DFT results

Formula	Symmetry	System	Method	Remark	Volume [A^3/atom]	observed
cubic ZrPd7	#225	at a pressure of 3 GPa	optB86b-vdW	-	15.2	-
orthorhombic Na2SeO4	#63	-	PBEsol	-	14.0	Na2SeO4 (Fddd): volume 13.94 Å³/atom (diffraction)
Cu2ZnGeS2Se2	P1	-	PET-OMat-S (machine-learned potential)	-	20.7	-
YCuTe2	C2/m	-	r2SCAN	-	27.9	-
monoclinic Sr2CaMgCu4Sb4	#12	(001) plane strained biaxially by -1%	r2SCAN	-	23.4	-
In7GaP2As6	Pmm2	-	r2SCAN	-	27.0	-
orthorhombic WMoTe4	#38	-	r²SCAN+rVV10	-	26.5	-
CdZn4S2Se3	Imm2	-	HSE06	-	22.9	-
hexagonal Ti3Cu2In3	#189	-	r2SCAN	doubtful	17.2	-
orthorhombic Cs2MgCdAg2S4	#21	-	LDA	-	25.3	-
Sr2SiCN4	C2/m	-1.6% biaxial strain in the (001) plane	MACE-MPA-0 (machine-learned potential)	-	19.0	-
cubic AuGeSb	#216	uniaxial [110] strain of +3%	PBEsol	-	23.1	-
tetragonal HgMg4S5	#82	uniaxial [110] strain of +3%	CHGNet 0.3.0 (machine-learned potential)	-	24.1	-
Mn2W5	C2/m	-	PBEsol	-	14.4	-
Ti5Al2C3	R-3m	-	r2SCAN	-	13.1	-
monoclinic Sr2ZnO2Cl2	#12	-	LDA	-	18.9	-